Formula  Space group  Case  Theory  Remark  Result  measured
monoclinic ordered MoVS3.5Se0.5  Pm  -  r2SCAN+rVV10  -  computed E_gap 0.0 eV  -
polar orthorhombic hafnium(IV) oxide  Pca21  biaxial ε∥ = +1%, (001) plane  DFT-PBE  -  maximum distance from Hf to its first-shell neighbors 2.311 Å; perpendicular strain ε⊥ along the (001) normal -0.540 %  -
monoclinic NbTaO5  Pm  under uniaxial strain of -2.25% in the [100] direction  GW (G0W0@PBE)  -  computed smallest direct gap 3.558 eV  -
orthorhombic Ni2Co2Nb3Si5  Pmm2  -  MACE-MPA-0 (machine-learned potential)  without LO-TO splitting  highest-frequency Γ mode without LO–TO splitting 307 cm-1  -
orthorhombic ordered Hf0.25Ti0.75O2  Pmmm  -  DFT-PBEsol  -  computed E_gap 1.8 eV  -
monoclinic diantimony trisulfide (Sb2S3)  C2/m  -  PBE+D3(BJ)  -  average volume per atom 24 Å³/atom  Sb2S3 (Pnma): volume 24.16 Å³/atom (diffraction)
cubic AlMo2Ti  Fm-3m  constrained to the TiRu2Al lattice  DFT-r2SCAN  -  computed E_gap 0.0 eV  -
trigonal VSi3C4  P3m1  -  DFT-r2SCAN  -  total magnetic moment per atom 0.1 μ_B/atom  -
L12 Fe3Pt  Pm-3m  +2% biaxial strain in the (001) plane  DFT-r2SCAN  -  average volume per atom 13 Å³/atom  unstrained Fe3Pt (Pm-3m): volume 12.97 Å³/atom (diffraction)
monoclinic NaHTeO4  P21/c  -  DFT-r2SCAN  -  ΔEf -1.2 eV atom⁻¹  -
cubic titanium(IV) oxide (TiO2)  Fd-3m  under an applied pressure of 1.5 GPa  WC  -  electron band mass 0.92 m0  TiO2 (anatase, I41/amd) at ambient pressure: electron mass 1 m_e (smallest effective mass, slightly oxygen-deficient)
orthorhombic WRuCN  Pmn21  -  DFT (LDA)  -  DOS within ~0.2 eV of EF 0.398 states/eV per atom  -